Calculated properties

crystal	space group	system	method	remark	result	measured
Pd3ZnO6	Cmmm	neutral Pd vacancy (6-fold site), 40-atom cell	SOGGA11	doubtful: the moment doesn't fit the electron count, so bands are partly filled on this k-mesh	total magnetic moment per cell 3.056 μB; maximum local spin moment 0.233 μB	-
chalcopyrite magnesium silicon arsenide	-	gold-on-silicon substitution, dopant: Au, 25%	DFT-r2SCAN	-	cell length c 11.18 Å; ⟨dNN⟩ (dopant site, 4-fold coordination) 2.508 Å; atomic volume change ΔΩ/Ω0 1.406 %	-
α-V2O5	Pmmn	-	DFT-HSE06	doubtful: it relaxed to a cell whose proportions differ from the given one's by over 8%	calculated Eg^dir 4.067 eV	smallest direct gap 2.3 eV (powder, diffuse reflectance)
Zr5InPb3	P63/mcm	tin-on-indium substitution, 1 in every 4 substituted	SOGGA	-	DOS near EF (about ±0.4 eV) 0.646 states/eV per atom	-
Sr2MgS3	P-3m1	(10-10)-oriented surface, 14.0 Å thick film	DFT-PBEsol	-	valence band maximum below the vacuum level 4.35 eV	-
TiIr2	Cmmm	(010) surface, 5.9 Å film	SCAN+rVV10	-	DOS near EF (about ±0.2 eV) 1.016 states/eV per atom	-
SnGe2Se2Te	Cmc21	(110)-oriented surface, 11.4 Å thick film	DFT-r2SCAN	-	electron affinity (EA) 3.64 eV	-
Ba2Ag4BiAs3	P-4m2	neutral silver antisite on the arsenic site (4-fold site), simulation box of 30 atoms	DFT-r2SCAN	-	mean radial shift ⟨Δr⟩ of the defect's first neighbours (negative if inward) 0.130 Å; maximum atomic displacement in the host lattice 0.248 Å	-
Ba3Pd7In2	-	(100) film, about 14 Å thick (on the ordered crystal's own axes), with Mg for the outermost In	DFT-PBEsol	doubtful: a label or description may not fit the structure that was computed	work function φ 3.27 eV	-
ordered Ta0.75Nb0.25P	Pmm2	-	DFT-PBEsol	-	DOS near EF (about ±0.4 eV) 0.183 states/eV per atom	-
ZrTaSi	P4/nmm	(100)-oriented surface, 3.8 Å thick film	vdW-DF3-opt2	-	work function φ 4.02 eV	-
HfCo2NiSi5	P3m1	gallium-on-silicon substitution (site 5 of 5), 1 in every 20 substituted	AM05	doubtful: it includes the strain energy of another functional's geometry	substitutional energy 0.37 eV	-